Computed values

At the Boltzmann equation in r²SCAN level, Zn3InAlO6 [R3m] shows a fraction of the phonon thermal conductivity carried by interband tunneling at 300 K (r2SCAN BTE) of 0.89 %, a ratio of largest to smallest principal lattice thermal conductivity at 300 K from the phonon Boltzmann equation at the r²SCAN level of 2.04, a worst-direction phonon thermal conductivity k_ph at 300 K (Boltzmann transport, r2SCAN) of 15.01 W/(m·K), an average phonon linewidth-to-frequency ratio at 300 K from the Boltzmann transport equation with r2SCAN of 1.02 % and an average lattice thermal conductivity at 300 K from the Boltzmann transport equation with r2SCAN of 25.37 W/(m·K).

According to r2SCAN, Pt2Cu [P63/mmc] has a V/N of 14.2 Å³/atom.

At the strained cells' stresses (r²SCAN+rVV10) level, MgCdSb4 [F222] (temperature: 600, bands: hse06, carriers: holes, doping: 19) shows a longitudinal elastic modulus (AMSET input) of 56 GPa.

According to r²SCAN+rVV10, the (0001) surface of HgCd3Se8 [R-3] (remark: may be polar) has a γ_surf of 0.49 J/m2.

According to HSE06, HgGe2Si2O7 [P-1] has a V/N of 17.4 Å³/atom.

According to r2SCAN, Sc4Hf2Tc3Al3(01-14) surface [P-3m1] has a WF of 4.03 eV.

At the r²SCAN+rVV10 level, TlSmW2O8 [C2/c] shows a V/N of 13.5 Å³/atom. In the lab, it shows a volume of 13.82 Å³/atom (diffraction).

At the r2SCAN level, Ni2FeO4 [Imma] shows a total magnetic moment per atom of 0.57 μB per atom.

According to r2SCAN, zinc-blende GaN(110) surface [F-43m] has a VBM depth below vacuum of 5.92 eV. When GaN (P63mc) is measured, the ionisation energy is 7.5 eV (p-type; sum of electron affinity and band gap).

According to HSE06+D3, (NO)(PF6) [P1] has a formation energy per atom of -2.05 eV/atom.

According to r²SCAN+rVV10, Mo2SiSe2S4 [P21/c] has a theoretical density of 4.13 g/cm³, an energy above the lowest-energy combination of other phases of 17 meV atom⁻¹ and an E_coh per atom of 4.65 eV/atom.

At the r2SCAN level, Gd3GaO6 [Cmc21] shows a MFP below which phonons contribute 50% of κ_lat at 300 K (r²SCAN, BTE) of 65.3 nm, a four-phonon contribution to the total scattering rate of heat-carrying phonons at 300 K (BTE, r2SCAN) of 5.6 % and a κ_lat/α_linear (r2SCAN, 300 K) of 0.58 MW/m.

At the r2SCAN level, RuO(OH) [Pmn21] shows a total magnetic moment per atom of 0.25 μB per atom.

At the r²SCAN+rVV10 level, Cd2In6Sn2AsP9(50-1) surface [C2] shows a VBM depth below vacuum of 4.98 eV.

According to r2SCAN, In4Se5(101) surface [I4/m] has a γ_surf of 0.29 J/m2.

According to r2SCAN, Mg2GaSbN4 [I-4] has a formation energy per atom of -0.55 eV/atom.

At the G0W0@r²SCAN (with r²SCAN's spin-orbit coupling added) level, Tl2PtSiS4 [I4/mcm] shows a theoretical smallest direct gap from G0W0 with spin-orbit coupling of 1.59 eV and a theoretical direct QP gap minus fundamental QP gap (G_0W_0, SOC included) of 0.67 eV.

At the r2SCAN level, Sc9Ti4N14 [P-1] shows a V/N of 11.1 Å³/atom.

According to HSE06, Zn3InNS3 [R3m] has a theoretical bandgap energy of 1.56 eV.

At the r²SCAN+rVV10 level, Zn2TeSe [P-4m2] shows a V/N of 25.2 Å³/atom.

According to r2SCAN, Ge4Si5O18 [C2/c] has a V/N of 13.0 Å³/atom.

At the r²SCAN+rVV10 level, In4AsP3(210) surface [Pmn21] shows a γ_surf of 0.71 J/m2.

According to r²SCAN+rVV10, 1T-NbSe2 [P-3m1] has a plasma frequency ω_p along a of 4.76 eV, a b-axis plasma frequency of 4.76 eV, an ω_p (E ∥ c) of 2.41 eV and a maximum plasma frequency over all directions of 4.76 eV.

At the r²SCAN, from the Fermi surface level, Hf2WOs [Fm-3m] shows a ⟨ω_p⟩ of 6.98 eV.